ErSbO4 (P-1) by HSE06 hybrid DFT (remark: 4f levels left out) → calculated band gap 4.28 eV
rhombohedral ZrMgO3 (R-3, #148) by G0W0 with the Bethe-Salpeter equation (from r2SCAN) → calculated optical band gap (G0W0-BSE) 5.97 eV, G0W0-BSE energy of the first direct exciton 5.98 eV, calculated Eb of the optical-gap exciton 1.06 eV
rhombohedral InGe6Te8 (R-3, #148) by r2SCAN+rVV10 → crystallographic density Dx 5.71 g cm⁻³, energy above the convex hull of competing phases 107 meV atom⁻¹, energy of cohesion 3.16 eV per atom, density of states at the Fermi level 0.50 per eV per atom
MnIr2Zn (Fm-3m) by r2SCAN meta-GGA → K0 232 GPa
AlSb, (110) facet, against: water by r2SCAN+rVV10 → semi-local DFT ionization potential (IP) 5.06 eV, electron affinity (semilocal DFT) 3.62 eV [expt.: ionisation energy = 5.22 eV (single crystal, (110) face, 2e+17 carriers per cm³, 300 K, p-type, photoemission threshold), electron affinity = 3.6 eV (single crystal, (110) face, 300 K)]
orthorhombic La3PS2 (Immm, #71), spin polarisation off by r2SCAN meta-GGA → crystallographic density Dx 5.39 g cm⁻³, energy of cohesion 5.79 eV per atom, density of states at the Fermi level 0.419 per eV per atom
Ag2CdSiSe4 (I-42m) by the study of doping limits (r2SCAN+rVV10, against HSE06's band edges) → n-type doping limit below the conduction band minimum 0.59 eV, p-type doping limit above the VBM 0.19 eV
SrMg2Ga2N4 (Cm), (20-1) surface by r2SCAN meta-GGA (remark: may be polar) → E_surf 1.49 J m-2
orthorhombic Al2ScB6 (Pbam, #55) by r2SCAN meta-GGA → ΔHf -0.36 eV per atom
monoclinic As2TeSe2 (P2_1/c, #14) by DD-RSH-CAM with spin-orbit coupling → calculated smallest vertical gap relative to the band gap Eg, both from DD-RSH-CAM 0.13 eV
tetragonal TaCrO4 (I4_1md, #109) by HSE06 hybrid DFT → calculated band gap 3.74 eV [expt.: TaCrO4 (alloy, P42/mnm): band gap = 2.82 eV (UV-vis diffuse reflectance)]
tetragonal AuPdHf4 (P4/mmm, #123) by r2SCAN meta-GGA → K0 144 GPa
cubic NbO (Pm-3m, #221), (100) facet by RPBE → ΔE_H (RPBE) -0.463 eV
La2GdO3 (P-3m1), (10-12) surface by PET-MAD, on structures that it relaxed and DFT didn't (remark: on (10−12), next to Gd and La) → co-adsorption energy of neighbouring H2 fragments from a machine-learning interatomic potential at its own optimised geometries -1.33 eV
hexagonal Mo3Ni2O8 (P6_3mc, #186) by HSE06 hybrid DFT → mean atomic volume 10.8 A^3/atom
rhombohedral Cu3K3P2 (R-3m, #166) by the study of doping limits (r2SCAN+rVV10, against HSE06's band edges) → n-type doping limit below the conduction band minimum -0.11 eV
NiGe(BO3)2 (R-3), neutral Ni vacancy by r2SCAN+U → net magnetic moment of the vacancy supercell relative to the pristine supercell -4 μB
orthorhombic ZnCd2Se3 (Imm2, #44) by r2SCAN meta-GGA → r2SCAN electronic dielectric constant 6.52
Rh2Sn (Pnma) by DFT (PBEsol) → magnetic moment per atom 0.00 μ_B/atom
trigonal GaInSe2 (P3m1, #156) by rev-vdW-DF2 → crystallographic density Dx 4.42 g cm⁻³, energy above the convex hull of competing phases 181 meV atom⁻¹
rhombohedral AlFe5Mn2 (R-3m, #166), (02-21) facet by r2SCAN meta-GGA (remark: perhaps lowered by a distortion) → E_surf 2.16 J m-2
hexagonal Mn6LiGe6 (P6/mmm, #191) by r2SCAN meta-GGA → rigidity modulus 82 GPa, modulus of elasticity in tension 202 GPa
perovskite ZrCaS3 by HSE06 hybrid DFT → calculated Eg^dir 2.03 eV
cubic Be32TeSe31 (P-43m, #215) by r2SCAN meta-GGA → mean atomic volume 17.4 A^3/atom